Computed values

With DFT-r2SCAN, we obtain for Ag2BaGeS4 in I222 a calculated energy gap of 1.08 eV. As measured, Ag2BaGeS4 (I-42m) has an optical gap of 2.02 eV (at room temperature, by diffuse reflectance, on a polycrystalline sample).
Calculations on a Cu substitutional on Al in L21 AlCo2Fe (site fraction 1/8) with DFT-r2SCAN yield a N(E) within ~0.4 eV of E_F of 0.391 states/eV per atom, a spin polarization near the Fermi level of -13.80 %, a net spin magnetisation per cell of 42.09 Bohr magnetons and a highest spin moment of any atom of 2.910 Bohr magnetons.
Calculations on the As2CsRh2(101) surface in I4/mmm (11.5 Å thick film) with DFT-r2SCAN yield a surface energy per unit area of 0.83 J m-2.
With DFT-r2SCAN, we obtain for a slab cut parallel to the (110) plane of Au5CuSn4 (approximately 12 Å thick) (remark: doubtful) a N(E) within ~0.2 eV of E_F of 0.339 states/eV per atom.
Calculations on ordered Zr0.75Ti0.25PtPd2 in I4/mmm with HISS yield a calculated energy gap of 0.00 eV.
With DFT-r2SCAN, we obtain for ordered Mg0.75Hg0.25Se in P-43m a CBM effective mass of 0.17 m0.
Calculations on CSSe2Tl2 in Cc with DFT (LDA) (remark: doubtful: it includes the strain energy of another functional's geometry) yield a formation enthalpy of 0.10 eV/atom.
With DFT-PBEsol, we obtain for a neutral Se vacancy in Nb4GaTe6Se2 in Imm2 (26-atom cell) (remark: doubtful: the average over energy may be far from the value at the Fermi level itself, and can even change the other way) a N(E) within ~0.4 eV of E_F of 0.522 states/eV per atom.
Calculations on Mg2Cu4Si2S2SbTe5 in P1 (middle pair) with SevenNet-l3i5+D3(BJ) (machine-learned potential) yield a pairwise interaction energy ΔE_int (positive = repulsive) of 0.123 eV.
Calculations on a Sb substitutional on Te in 1T-SiTe2 (site fraction 1/36) with mBEEF (remark: doubtful) yield a N(E) within ~0.4 eV of E_F of 0.343 states/eV per atom.
With r²SCAN0, we obtain for the neutral S vacancy (5-fold site) in S4SiSr2 in Ama2 (28 atoms per supercell) a calculated largest energy gap near the Fermi level of 3.883 eV and a calculated E_gap (HOMO-LUMO) of 3.883 eV. In experiments on undoped S4SiSr2 (monoclinic P21/m), the band gap is 4.35 eV (powder, diffuse reflectance).
With r²SCAN+rVV10, we obtain for the Cl2LiO4Sb3(110) surface in Amm2 (7.5 Å thick film) an ionization energy of 6.37 eV.